Q: What does r²SCAN+rVV10 give for KCd4Ga5S12 [P1]?
A: The calculated E_gap is 2.53 eV.

Task: estimate the HSE result for ScVO3 [Pnma].
Answer: volume 10.3 Å3/atom

Task: estimate the r²SCAN+rVV10 result for Ge3TcS8F48 [C2/m] (remark: the magnetic order is undecided).
Answer: highest magnetic moment on any atom 1.71 Bohr magnetons, μ_0M_s 0.04 T and ferromagnetic stabilization energy relative to the lowest competing magnetic order 0.0 meV per magnetic atom

Q: What does HSE give for Ca2GeO4 [Pbam]?
A: The magnetic moment per atom is 0.00 μB/atom.

Q: What does r²SCAN+U give for Li4Mn3OF11 (10-1) [P1] (remark: may be polar)?
A: The specific surface energy is 0.51 J m-2.

Q: What does GGA-PBEsol give for Ta3Ge2 (201) [P4/mbm]?
A: The specific surface energy is 1.92 J m-2.

Q: What does the study of a defect (r²SCAN+rVV10, against HSE06's band edges) give for an Ag_{i} center in Ag2HgGeTe2Se2 [C2]?
A: The defect formation enthalpy at mid-gap EF under the growth conditions most favourable to the defect is 0.46 eV and the midgap interstitial formation energy E_form relative to the elemental phase is 0.43 eV.

Q: What does r²SCAN give for Hf4TlN2 [Cmcm]?
A: The volume is 16.0 Å3/atom.

Q: What does BEEF-vdW, on RPBE's structures give for the (112) surface of HoFeSi3 [I4mm]?
A: The adsorption energy ΔE_H calculated with the BEEF-vdW functional is -0.55 eV, the BEEF-vdW-computed energy of adsorption for CH3 is 0.00 eV and the hydrogen adsorption energy minus CH3 adsorption energy calculated with the BEEF-vdW functional is -0.55 eV.

Task: estimate the r²SCAN result for LuZnGaO4 (100) [C2/m].
Answer: specific surface energy 0.69 J m-2

Task: estimate the r²SCAN result for V3Al2C [P4132].
Answer: magnetic moment per atom 0.00 μB/atom

Task: estimate the HSE result for ZrTeSe [P3m1].
Answer: E_form -1.31 eV atom⁻¹

Q: What does r²SCAN give for CaZrNi2As2 [P-3m1]?
A: The volume is 17.5 Å3/atom.

Task: estimate the r²SCAN result for the (211) surface of TiWTc2 [Fm-3m].
Answer: workfunction 3.98 eV

Q: What does r²SCAN+U+rVV10 give for orthorhombic TmCrO3?
A: The E_form is -3.31 eV atom⁻¹.

Q: What does r²SCAN+rVV10 give for P2Te4O13 [P21/c]?
A: The ρ is 4.99 g cm⁻³, the ΔE vs. competing phases is -7 meV/atom and the atomisation energy per atom is 4.45 eV atom⁻¹.
When it is measured, the density is 4.9 g/cm³ (measured density).

Q: What does r²SCAN give for a neutral Mn vacancy in VMnGa8 [Pm-3m]?
A: The M_tot(with vacancy) − M_tot(pristine) is 1.3 Bohr magnetons.

Task: estimate the HSE result for CuZn2AlS4 [I-4].
Answer: calculated minimum direct band gap 3.05 eV

Q: What does r²SCAN+rVV10 give for Nb3Te4Se2 [C2/m]?
A: The ρ is 6.95 g cm⁻³, the ΔE vs. competing phases is 16 meV/atom, the atomisation energy per atom is 4.66 eV atom⁻¹ and the DOS(EF) is 0.31 per eV per atom.

Q: What does r²SCAN give for Gd7InNb8O32 [C2]?
A: The bulk modulus K is 146 GPa.

Q: What does r²SCAN+rVV10 give for the (110) surface of tetragonal TlInTe2 [I4/mcm] (remark: may be polar)?
A: The specific surface energy is 0.59 J m-2.

Task: estimate the r²SCAN result for MoSi2-type Ti2Pd.
Answer: volume 15.9 Å3/atom
Measurements on Ti2Pd (I4/mmm) find a volume of 16.00 Å³/atom (diffraction).

Task: estimate the the Bethe-Salpeter equation (on r²SCAN's bands) result for Sr12Al14O33 [P1] (gap: HSE06).
Answer: Bethe-Salpeter binding energy Eb of the first singlet exciton 0.765 eV and energy difference ΔE between the first non-dark singlet state and the lowest singlet state 0.000 meV

Q: What does r²SCAN give for Ti4NiSi [P4/mcc]?
A: The magnetic moment per atom is 0.00 μB/atom.

Task: estimate the r²SCAN+rVV10 result for LaPS [Pnma].
Answer: volume 23.1 Å3/atom

Task: estimate the r²SCAN result for Ag2InGaSe4 [I-4].
Answer: E_form -0.54 eV atom⁻¹

Task: estimate the r²SCAN+rVV10 result for Li2AgSn2 [I41/amd].
Answer: magnetic moment per atom 0.00 μB/atom

Task: estimate the r²SCAN result for Eu3CdO [Pm-3m].
Answer: calculated E_gap 0.00 eV

Q: What does r²SCAN give for Na2S2O7 [P-1]?
A: The volume is 12.7 Å3/atom.
Experimentally, Na2S2O7 (P-1) has a volume of 12.47 Å³/atom (diffraction).

Task: estimate the HSE result for MgGa2GeN4 [Pmn21].
Answer: calculated E_gap 3.68 eV

Task: estimate the B3LYP result for Ag16GaAl8B7S32 [I-4].
Answer: magnetic moment per atom 0.00 μB/atom

Q: What does HSE give for Cr2GeO5 [Cmcm]?
A: The highest magnetic moment on any atom is 2.38 Bohr magnetons, the μ_0M_s is 0.00 T and the ferromagnetic stabilization energy relative to the lowest competing magnetic order is -19 meV per magnetic atom.